{"formula": "CrTaO4", "sg": "I41md", "case": "(110) surface, 7.0 Å film", "expt.": "bulk CrTaO4 (alloy, P42/mnm): band gap 2.82 eV (UV-vis diffuse reflectance)", "xc": "HSE06 hybrid DFT", "computed band-gap energy [eV]": 3.6}
{"formula": "rock-salt ScN", "sg": "Fm-3m", "expt.": "bulk modulus 221 GPa (powder, synchrotron XRD in a diamond anvil cell to 53.9 GPa)", "xc": "PET-MAD-S 1.6 (machine-learned potential)", "bulk elastic modulus [GPa]": 202}